Computed values

According to r2SCAN meta-GGA, a (001)-oriented MoTi2 surface [I4/mmm] (9.4 Å film) has a vacuum work function of 3.43 eV.

According to DFT (PBEsol), rock salt NV [Fm-3m] has a V/N of 8.5 Å3/atom. When NV (Fm-3m) is measured, the volume is 8.77 Å³/atom (diffraction).

According to HSE06 hybrid DFT, a (10-10) film of Rb2O (about 14 Å thick, with K for the outermost Rb) has a calculated direct band gap of 1.006 eV.

At the r²SCAN+SOC level, a (11-20)-oriented Ag2CaS2 surface [P-3m1] (10.3 Å film) shows a VBM depth below vacuum of 4.91 eV.

According to PBEsol+DMFT, AlMnS4Y [Imma] (remark: not the ground state) has a largest local d moment surviving at long times in the paramagnet of 4.772 Bohr magnetons and a largest equal-time local magnetic moment of any d shell of 4.796 Bohr magnetons.

According to r2SCAN meta-GGA, a Li-for-Nb substitution in Cu3Au-type Ir3Nb (1 in 8) (remark: doubtful) has a ΔE_sub of 2.33 eV.

According to r2SCAN meta-GGA, the (110) surface of Fe2CuAl3 [P4/mmm] (4.1 Å film) has a net magnetic moment μ of 0.87 μB per atom.

At the SevenNet-l3i5 (machine-learned potential) level, CaGeZn [P-62m] shows a Voigt–Reuss–Hill shear modulus of 23.44 GPa, a modulus of elasticity (Hill average) of 60.93 GPa, a single-crystal elastic constant C11 of 74.80 GPa, a single-crystal elastic constant C12 of 30.64 GPa, a single-crystal elastic constant C13 of 41.39 GPa and a single-crystal elastic constant C33 of 82.37 GPa.